[r²SCAN] Ag (R-3m), at 4 GPa: volume = 17 Å³/atom; vs measured: Ag (Fm-3m) at ambient pressure: volume 17.05 Å³/atom (293 K, diffraction)
[GGA-PBEsol] Ba₃ZrTi₂O₉ (P4/mmm, tetragonal), +1.5% biaxial strain in the (100) plane: mean in-plane stress, positive in tension = 4.952 GPa
[r²SCAN] CsCdBr3 (Pm-3m), on the lattice of CsPbBr3: shear modulus (Hill average) = 6.76 GPa, Young's modulus (Hill average) = 16.13 GPa, elastic constant C11 = 15.13 GPa, elastic constant C12 = 5.57 GPa, elastic constant C44 = 8.53 GPa; vs measured: unstrained CsCdBr3 (P63/mmc): shear modulus 4.5 GPa (single crystal, G44=G55, approximate)
[GGA-PBEsol] rock-salt ScS (Fm-3m), +1% biaxial strain in the (001) plane: density of states within about 0.2 eV of the Fermi level = 0.520 states/eV per atom, mean Fermi velocity = 7.328 10⁵ m/s, energy relative to the unstrained cell = 2.726 meV/atom, mean in-plane stress, positive in tension = 2.678 GPa